Simulation summary

Within r2SCAN+rVV10, Ir2WTe6 (P-1) is found to have a net magnetic moment of 0.00 μB/atom.
Co2Ge5Mn3 (C2/m, #12) was studied in r²SCAN, where its net magnetic moment equals 0.00 μB/atom.
LaNbO (Pmmn) was studied in r²SCAN, where its net magnetic moment equals 0.00 μB/atom.
Within r²SCAN, Ca7Ni13 (Cmcm, #63) is found to have a density of 5.51 g/cm³, an energy above competing phases of 16 meV/atom, a cohesive energy of 3.86 eV/atom and a states at Fermi level of 0.70 per eV per atom.
Within r²SCAN, Co2Mg4Pd5Sb4 (P-42m, #111) is found to have a volume of 17.4 Å³/atom.
Within r²SCAN, CuNiF7 (P-1) is found to have a bulk modulus of 21 GPa.
Within r2SCAN+rVV10, GaP4Si2Zn (R-3m, #166) is found to have a formation energy of 0.00 eV/atom.
Within GGA-PBEsol, OZr3 (P6/mmm, #191) is found to have a net magnetic moment of 0.00 μB/atom.
W2NiCu (P1) was studied in r²SCAN, where its largest atomic moment equals 0.47 μB, its magnetisation equals 0.02 T, its size of the spin polarisation at Fermi level equals 4 % and its lead of parallel spins over the best other order equals 6 meV per magnetic atom.
Within r²SCAN, BiRh2IrO6 (Cmmm) is found to have a density of 9.85 g/cm³, a cohesive energy of 4.69 eV/atom and a states at Fermi level of 0.236 per eV per atom.
Within diffusion Monte Carlo on cohesion (with LDA's fixed nodes, against r2SCAN+rVV10), α-TeO2 (P41212) is found to have a correction by diffusion Monte Carlo to the cohesive energy of -0.33 eV per atom.
LaO5SiSm (P21/c, #14) was studied in r2SCAN+rVV10, where its density equals 5.99 g/cm³ and its energy above competing phases equals -3 meV/atom. Experimentally, it has a density of 6.1 g/cm³ (solid solution).
N3TiW (P2/m, #10) was studied in r²SCAN, where its volume equals 10.2 Å³/atom.
CsHgBi (P21/m) was studied in r²SCAN, where its formation energy equals -0.37 eV/atom.
Within r2SCAN+D4, the (101) facet of orthorhombic CoTe2 (Pnnm, #58) is found to have a surface energy of 0.54 J/m2.
Fe16Al4Ge3O32 (P1) was studied in r²SCAN (remark: the magnetic order is undecided), where its largest atomic moment equals 3.70 μB, its magnetisation equals 0.53 T and its lead of parallel spins over the best other order equals -42 meV per magnetic atom.
BaSrRe2O6 (Fm-3m) was studied in HSE, where its largest atomic moment equals 1.30 μB and its magnetisation equals 0.00 T.
Within GW (G0W0@r2SCAN), ordered TiGe1.5Si0.5F9 (P-1, #2) (start: r²SCAN) is found to have a calculated band gap of 7.88 eV.
Within r2SCANh, S4SiSr2 (P21, #4) is found to have a formation energy of -1.80 eV/atom.
Al2MoSe4 (R-3, #148) was studied in r2SCAN+rVV10, where its net magnetic moment equals 0.00 μB/atom.
B2GeMgO6 (R-3, #148) was studied in r²SCAN, where its formation energy equals -2.48 eV/atom.
FeNb2 (Imma, #74) was studied in r²SCAN, where its net magnetic moment equals 0.39 μB/atom.
Within r2SCAN+U, Mg2VO3 (I4/mmm) is found to have a formation energy of -2.73 eV/atom.
MgMo2O7 (Pa-3) was studied in r²SCAN, where its volume equals 17.8 Å³/atom. In experiments on MgMo2O7 (P21/c), the volume is 15.68 Å³/atom (diffraction).